DFT results

In experiments on unstrained InGaO3 (β-Ga2O3 type, C2/m), the band gap is 3.3 eV (approximate). With HSE06@PBE, we obtain for monoclinic InGaO3 (C2/m) (-1.5% uniaxial strain along [010]) a computed electronic band gap of 3.39 eV.
With GFN1-xTB (tight binding), we obtain for In4P2AsBi (R3m) an elastic tensor component C44 of 14.50 GPa, a Hill-averaged Poisson ratio of 0.364, a longitudinal sound speed in the polycrystalline material of 3.666 km s⁻¹, an isotropic aggregate VS of 1.696 km s⁻¹ and a θD^el of 182.7 K.
With DFT (PBEsol), we obtain for rhombohedral ordered Sn0.1Ge0.9 (R3m) a cell length a of 4.078 angstrom, a c-axis length of 50.01 angstrom, a D_calc of 5.341 g/cm3 and an avg. NN distance rNN of 2.473 angstrom.
Experimentally, YOCl (P4/nmm) has a volume of 16.75 Å³/atom (diffraction). With DFT (PBEsol), we obtain for PbFCl-type yttrium oxychloride a cell volume per atom of 16.4 Å³ per atom.
In the lab, SbAs (hexagonal, R-3m) shows a density of 6 g/cm³ (298 K). Calculations on monoclinic SbAs (antimony arsenide) (C2) with DFT (PBEsol) yield a D_calc of 6.292 g/cm3, an avg. NN distance rNN of 2.650 angstrom, a cell length a of 8.649 angstrom, a unit-cell parameter b of 8.132 angstrom, a c-axis length of 5.928 angstrom and an interaxial angle β in the conventional cell of 95.07 deg.
Calculations on CaZrRh2In10 (Pmmm) (-1.2% uniaxial strain along [001]) with PET-MAD-S 1.6 (machine-learned potential) yield a ΔE vs. the undeformed cell of 1.010 meV atom⁻¹ and a uniaxial tensile stress (negative in compression) of -1.173 GPa.
In the lab, Fe (phase not stated) shows a saturation moment per atom of 2.2 μB (300 K, bulk value). Calculations on cubic Fe (iron) (Fm-3m) (spins ferromagnetic) with DFT (PBEsol) (remark: doubtful) yield a magnetic moment per atom of 0.09 μB/atom.
Experiment gives InP (F-43m) a highest zone-centre phonon of 304 cm⁻¹ (at room temperature, by Raman scattering, on a single crystal). With DFT (PBEsol), we obtain for zinc-blende InP (F-43m) (-1.5% uniaxial strain along [110]) (remark: without LO-TO splitting) a highest optical phonon frequency at Γ of 299 cm^-1.